Computed values

According to HSE06@PBE, the (10-10) surface of Ga3PAs2 (P63mc) (3.4 Å film) has a computed minimum direct band gap of 2.631 eV.

At the HSE06@PBE level, a sheet of Sb2SSeTe (R3m) (1 layer) shows a computed minimum direct band gap of 1.592 eV.

According to PBEsol+D3, the (110) surface of chalcopyrite CuInS2 (I-42d) (7.9 Å film) has a computed minimum direct band gap of 0.649 eV. When bulk CuInS2 (chalcopyrite, I-42d) is measured, the band gap is 1.5 eV.

At the PBE0@PBE level, monoclinic ordered AlP0.75As0.25 (010) (Cm, no. 8) (9.8 Å thin film) shows a computed minimum direct band gap of 2.515 eV.

According to PW91, YScN2 (P4/mmm) (remark: doubtful: the gap is so narrow that the bands may be crossed or inverted) has a computed minimum direct band gap of 0.086 eV.

At the HSEsol level, monoclinic Sc2InBN4 (Cm, no. 8) shows a computed minimum direct band gap of 1.872 eV.

At the HSE06@PBE level, monoclinic GeAs (C2/m, no. 12) shows a computed minimum direct band gap of 0.752 eV. In experiments on it, the band gap is 0.8 eV (monoclinic layered, single crystal, 77 K, scanning tunnelling spectroscopy).

At the HSEsol level, theta-Al2O3 shows a computed minimum direct band gap of 6.423 eV. When Al2O3 (sapphire, R-3c) is measured, the band gap is 9.0 eV (300 K).

At the HSE06@PBE level, monoclinic GaK3P2 (110) (C2/c, no. 15) (21.8 Å thin film) shows a computed minimum direct band gap of 1.822 eV.

At the HSE06@PBE level, monoclinic ordered InSe0.75S0.25 (Cm, no. 8) shows a computed minimum direct band gap of 1.126 eV.

According to HSE06@PBE, zincblende MgO (110) (11.2 Å thin film) has a computed minimum direct band gap of 4.810 eV. In experiments on bulk MgO (Fm-3m), the band gap is 7.8 eV (direct).

According to HSE06@PBE, orthorhombic SiO2 (010) (Pna21, no. 33) (14.1 Å thin film) has a computed minimum direct band gap of 5.751 eV. Experiment gives bulk SiO2 (P42/mnm) an optical gap of 8.75 eV (single crystal, 290 K, optical absorption threshold).

According to DFT (PBEsol), rhombohedral ordered Cd0.5Hg0.5S (R3m, no. 160) (remark: doubtful: the gap is so narrow that the bands may be crossed or inverted) has a computed minimum direct band gap of 0.055 eV.

At the HSE06 hybrid DFT level, trigonal MoSTe (P-3m1, no. 164) shows a computed minimum direct band gap of 1.866 eV.

According to DFT-LDA, a two-dimensional crystal of monoclinic NbScP2Br2 (Pm, no. 6) (3-layer) has a computed minimum direct band gap of 0.844 eV.

At the HSE06@PBE level, 3C-GaP shows a computed minimum direct band gap of 2.784 eV. In the lab, GaP (F-43m) shows a smallest direct gap of 2.78 eV (zincblende, 300 K, at zone centre).